Simulation summary

1. PtAl4 (space group I4/m, tetragonal), (110) surface plane, t_film = 13.1 Å: PBEsol electron work function 4.44 eV
2. D1a WNi4, (001) surface plane, t_film = 7.1 Å: PBE electron work function 4.78 eV
3. Bi, (11-20) film, about 9 Å thick, with Sn for the outermost Bi: PBEsol electron work function 4.31 eV
4. gamma-FeSi2, (111) surface plane, t_film = 12.4 Å: PBE electron work function 5.00 eV; vs measured: FeSi2 (Cmce): work function = 4.7 eV (film, ultraviolet photoelectron spectroscopy)
5. TaMoN2 (space group P3m1), (11-20) surface, 4.6 Å film: PBEsol electron work function 3.59 eV
6. Fe2CoAl (space group P4/mmm, tetragonal), (110) surface plane, t_film = 3.8 Å: PBE electron work function 4.33 eV
7. Zr3Cd, (111)-oriented slab, ~8 Å thick: PBE electron work function 4.00 eV
8. α-Bi2Pd, (010) surface plane, t_film = 6.5 Å: PW91 electron work function 4.09 eV